Computed values

Task: estimate the r2SCAN result for D022-GaMn₃ in I4/mmm, tetragonal (uniaxial strain ε = -1% along [001]).
Answer: magnetic moment 0.50 μ_B/atom
As measured, unstrained GaMn3 (D0_22, I4/mmm) has a saturation moment per atom of 0.1 μB.

Q: What does LDA give for HfSeTe in P3m1, trigonal ((0001) in-plane biaxial strain of +3%)?
A: The volume is 26.4 Å^3/atom.

Q: What does SG4 give for the calcium tin oxide Ca₆Sn₂O in Fm3̄m, cubic?
A: The polycrystalline shear modulus in the Voigt-Reuss-Hill approximation is 37.33 GPa, the Hill-averaged Young's modulus is 86.74 GPa, the stiffness matrix element C11 is 83.28 GPa, the stiffness matrix element C12 is 22.47 GPa, the stiffness matrix element C44 is 42.82 GPa and the Poisson's ratio (Voigt–Reuss–Hill average) is 0.162.

Q: What does vdW-DF-cx give for the titanium tantalum aluminum carbide Ti₃TaAl₂C₂ in P3m1, trigonal?
A: The average DOS within approximately ±0.2 eV of the Fermi level is 0.371 states/eV per atom.

Q: What does SevenNet-l3i5+D3(BJ) (machine-learned potential) give for the potassium silver oxide KAgO₂ in Pmmm, orthorhombic (remark: without LO-TO splitting)?
A: The top zone-centre optical mode is 539 1/cm.

Task: estimate the DD-RSH-CAM result for CuPt-ordered Ga₀.₅Al₀.₅As (pressurized to 1 GPa).
Answer: calculated E_g (direct) 1.855 eV

Task: estimate the revPBE0 result for ordered BaS₀.₅Se₀.₅ in R3̄m, rhombohedral.
Answer: calculated E_g (direct) 3.935 eV

Q: What does LDA give for the zinc indium oxide Zn₃In₂O₆ in R3m, rhombohedral (+3% equibiaxial strain in (0001), other strain components zero)?
A: The energy relative to the unstrained structure is 25.49 meV atom⁻¹ and the direction-averaged in-plane stress σ_ip (positive for tension) is 10.12 GPa.

Task: estimate the SevenNet-l3i5 (machine-learned potential) result for Hf₂CN in I4₁/amd, tetragonal.
Answer: ΔH_f -1.46 eV/atom

Task: estimate the GAM result for the Mo-Ir compound MoIr₅ in Cmmm, orthorhombic (pressurized to 4 GPa).
Answer: calculated bandgap 0.00 eV

Q: What does mBEEF give for L10 IrTa (uniaxial strain ε = +1.5% along [100])?
A: The volume is 15.4 Å^3/atom.
In experiments on unstrained IrTa (Pmma), the volume is 15.47 Å³/atom (diffraction).

Q: What does PBEsol give for Ca2SnSe3 in P-3m1 (remark: doubtful)?
A: The total (electronic + ionic) dielectric constant is 25.0.

Task: estimate the HSE06 result for the cadmium platinum phosphide CdPt₅P in P4/mmm, tetragonal (constrained to the MgPt₅P lattice).
Answer: calculated bandgap 0.00 eV

Q: What does r2SCAN give for ordered Rb₀.₅K₀.₅HI₂ in I222, orthorhombic?
A: The m_e* is 0.75 m_0.

Q: What does r2SCAN give for SrCaHf2N4 in P4mm (+1.6% biaxial strain in the (001) plane)?
A: The calculated E_g (direct) is 1.966 eV.

Task: estimate the LDA result for GaAl₃In₂As₄P₂ in Cm, monoclinic (pressurized to 3 GPa).
Answer: calculated bandgap 0.73 eV

Task: estimate the r2SCAN result for the Ti-Ni compound TiNi₂ in Fd3̄m, cubic.
Answer: average DOS within approximately ±0.2 eV of the Fermi level 1.170 states/eV per atom

Q: What does r²SCAN-L give for SrLaCuIn in F-43m?
A: The volume is 29.2 Å^3/atom.

Task: estimate the HISS result for the cobalt aluminum silicide Co₂AlSi in Fm3̄m, cubic ((110) in-plane biaxial strain of -0.8%).
Answer: volume 10.5 Å^3/atom

Q: What does HSE06+BSE give for fergusonite YNbO4 in C2/c?
A: The E_b (lowest direct exciton) is 0.879 eV, the optical gap (lowest bright exciton) is 4.845 eV and the BSE refractive index at 589 nm is 2.215.

Q: What does LDA give for the hafnium molybdenum nitride HfMo₂N in Cmmm, orthorhombic?
A: The volume is 14.0 Å^3/atom.

Task: estimate the r2SCAN result for the gallium silicide GaSi₅ in P3̄m1, trigonal.
Answer: ΔH_f 0.65 eV/atom

Task: estimate the HSE06 result for ordered Sc₀.₅Ga₀.₅N in P3m1, trigonal (uniaxial strain ε = -4.5% along [11̄00]).
Answer: volume 12.7 Å^3/atom

Q: What does HSE06 give for Rb4HCl2Br in P2/m (-1% uniaxial strain along [100])?
A: The calculated E_g (direct) is 4.685 eV, the energy relative to the unstrained structure is 0.180 meV atom⁻¹ and the uniaxial stress (tension positive) is -0.157 GPa.